Simulation summary

With HSE, we obtain for CaMgHg2Zn3S7 [Cm] (at 1.5 GPa) an average volume per atom of 23 Å3/atom.

With SevenNet-0 (machine-learned potential), we obtain for CaLaNi4As4 [P4/mmm] an average volume per atom of 17 Å3/atom.

Calculations on CsAgAu2Se2 [C2/c] with GGA-PBEsol yield an average volume per atom of 31 Å3/atom.

Calculations on Hf2CN4 [P-3m1] (+2% biaxial strain in the (0001) plane) with PET-OMat-S+D3(BJ) (machine-learned potential) yield an average volume per atom of 13 Å3/atom.

With r2SCAN+rVV10, we obtain for CoIr3 [Pm-3m] (+2.4% biaxial strain in the (001) plane) an average volume per atom of 14 Å3/atom.

Calculations on NbRuAl [Amm2] with PET-MAD-S 1.6 (machine-learned potential) yield an average volume per atom of 15 Å3/atom.

Calculations on FeIr2Al3 [P4/mmm] with MACE-MPA-0 (machine-learned potential) yield an average volume per atom of 13 Å3/atom.

In the lab, unstrained AlN (P63mc) shows a volume of 10.43 Å³/atom (diffraction). Calculations on B1 AlN (-2% uniaxial strain along [110]) with rSCAN yield an average volume per atom of 8 Å3/atom.

Calculations on Pb3Ge5Se2Te6 [Cm] (+0.5% uniaxial strain along [100]) with PET-OMat-S (machine-learned potential) yield an average volume per atom of 30 Å3/atom.

As measured, unstrained AgInS2 (I-42d) has a volume of 24.16 Å³/atom (diffraction). Calculations on chalcopyrite AgInS2 [I-42d] (+0.75% biaxial strain in the (001) plane) with GGA-PBEsol yield an average volume per atom of 24 Å3/atom.

Calculations on Co4ZnGaN2 [P-6m2] with r²SCAN yield an average volume per atom of 10 Å3/atom.

When unstrained P (Cmce) is measured, the volume is 19.03 Å³/atom (293 K, diffraction). Calculations on A7 P (+0.5% uniaxial strain along [1-100]) with rev-vdW-DF2 yield an average volume per atom of 16 Å3/atom.

With rev-vdW-DF2, we obtain for LaFCl2 [R3m] (at 4 GPa) an average volume per atom of 21 Å3/atom.

With GGA-PBEsol, we obtain for Ti3Cu4SiGe [P-6] an average volume per atom of 14 Å3/atom.

Calculations on In4AlPAs4 [Imm2] with PET-OMAD-S (machine-learned potential) yield an average volume per atom of 26 Å3/atom.

With r²SCAN, we obtain for CaAg2SnSe4 [I-42m] an average volume per atom of 29 Å3/atom.